DFT results

With r²SCAN, we obtain for Ba2CuHgO5 (P4/mmm) a density of 7.44 g/cm³, a cohesive energy of 4.05 eV/atom and a states at Fermi level of 0.44 per eV per atom. Calculations on the (100) face of tetragonal GeS₂ (I-42d, No. 122) with r²SCAN+rVV10 yield a surface energy of 0.69 J/m2. With our DFT code (r²SCAN), we obtain for AlSb doped to 10^18.65 cm⁻³ with zinc and grown at 900 °C with the anion chemical potential a fraction 0.5 of the way from the anion-poor to the anion-rich limit a log10 of the holes per cm³ of 18.65, an acceptor level of 0.0334 eV and a supersaturation of -0.915 eV. Calculations on ordered In₀.₂₅Al₀.₇₅N (Pmn2₁, No. 31) with the study of doping limits (r²SCAN, against HSE06's band edges) yield a p-type doping limit above the valence-band top of 0.18 eV, a n-type doping limit below the conduction-band bottom of -0.54 eV and a higher doping limit of 0.18 eV. Calculations on NiScY (P4/mbm, No. 127) with r²SCAN yield an energy of formation of -0.19 eV/atom. With r²SCAN+rVV10, we obtain for ordered Cd₀.₇₅Zn₀.₂₅Te (P-43m, No. 215) a net moment of 0.00 μB/atom. Calculations on FeZrAs (P-62m, No. 189) (compare: mixture) with LDA yield a calculated band gap in LDA of 0.00 eV. With PBEsol, we obtain for 5-µm-thick zinc-blende BP doped at 1 × 10¹⁷ cm⁻³ an energy above the binaries of 0.0 meV per atom. Calculations on Cu3I2Cl (P-3m1) with r²SCAN+rVV10 yield a net moment of 0.00 μB/atom. With PBEsol, we obtain for a 1.06 µm GaP region doped to a level of 3 × 10¹⁶ per cm³ an energy above the binaries of 0.0 meV per atom. Calculations on the (0001) face of Mg (P6₃/mmc, No. 194) with r²SCAN yield a surface energy of 0.62 J/m2. With r²SCAN, we obtain for W₂ThO₈ (I4/m, No. 87) a mean electron mass of 1.65 m_e. Calculations on ramsdellite TiO₂ (Pnma, No. 62) with r²SCAN yield a volume of 11.3 Å³/atom. Measurements on it find a volume of 11.43 Å³/atom (diffraction). Calculations on Rb2Cu7Te2S4 (Cmm2) with r²SCAN yield a volume of 20.5 Å³/atom. Calculations on TaTl₃TeS₃ (R3m, No. 160) with r²SCAN+rVV10 yield a density of 6.96 g/cm³, an energy above competing phases of 57 meV/atom and a cohesive energy of 4.07 eV/atom. With r²SCAN+rVV10, we obtain for the (211) face of UPd₃S₄ (Pm-3n, No. 223) a work function of 4.97 eV. With r²SCAN+rVV10, we obtain for PtPd₂Ac₂K (Cmcm, No. 63) an energy of formation of -0.69 eV/atom. With our DFT code (r²SCAN), we obtain for ZnTe doped to 10^18.15 cm⁻³ with phosphorus and grown at 750 °C with the anion chemical potential a fraction 0.42 of the way from the anion-poor to the anion-rich limit (remark: an upper limit) a log10 of the compensating charge per cm³ of 12. With RPBE, we obtain for the (001) face of Pt₃PaGe (P4mm, No. 99) an energy of CH4's fragments side by side in RPBE of 0.53 eV. Calculations on threefold-coordinated F in 2 nm HfO₂ on 1.205 nm SiO₂ with a +0.4 V dipole with VASP (HSE06 single points, Freysoldt) yield a binding energy of 0.000 eV, a log10 of the threshold drift in mV of -0.820, a log10 of the gate leakage in A/cm² of -3.26 and a log10 of the telegraph noise in µV of 1.94. Calculations on Bi₃Ni₂Er₃ (Imm2, No. 44) with PBEsol yield an energy of formation of -0.74 eV/atom. Calculations on WS2, doped with 10^19.5 cm⁻³ Ta, grown at 900 °C with anion share 0.75 with HSE06 defect energies in mass action (remark: an upper limit) yield a log10 of the compensating charge per cm³ of 12. With VASP (PBE), we obtain for NC adsorbed on the Si-terminated 3C-SiC(111) surface at a strain of +2.5% (remark: counted from the hydrogen-terminated face) an added surface stress of -1.84 N/m. With the study of doping limits (r²SCAN, against HSE06's band edges), we obtain for CeBa₂O₄ (Pbam, No. 55) a p-type doping limit above the valence-band top of 1.03 eV and a n-type doping limit below the conduction-band bottom of -0.29 eV. With r²SCAN+rVV10, we obtain for YNa₃Br₆ (Fddd, No. 70) a net moment of 0.00 μB/atom. Calculations on TaNaF₆ (R-3, No. 148) with r²SCAN yield a net moment of 0.00 μB/atom. With r²SCAN+rVV10, we obtain for PbSb₂F₁₂ (Pa-3, No. 205) a net moment of 0.00 μB/atom. Calculations on GaLiGe (F-43m, No. 216) with r²SCAN+rVV10 yield a density of 4.76 g/cm³, an energy above competing phases of -83 meV/atom and a cohesive energy of 3.23 eV/atom. When GaLiGe (hexagonal, P63mc) is measured, the density is 4.84 g/cm³ (from lattice constants). With HSE06, we obtain for Bi₂Ag₃Na₃ (R-3m, No. 166) a calculated least direct gap of 0.70 eV. With r²SCAN+rVV10, we obtain for PbSiO4 (I41/amd) a calculated band gap of 0.98 eV. With r²SCAN, we obtain for the (100) face of Ni₄ZrCa (F-43m, No. 216) (NSP calculation) a surface energy of 1.43 J/m2. Calculations on Li3OCl (R-3m) with r²SCAN yield a density of 1.90 g/cm³, an energy above competing phases of 140 meV/atom and a cohesive energy of 3.65 eV/atom.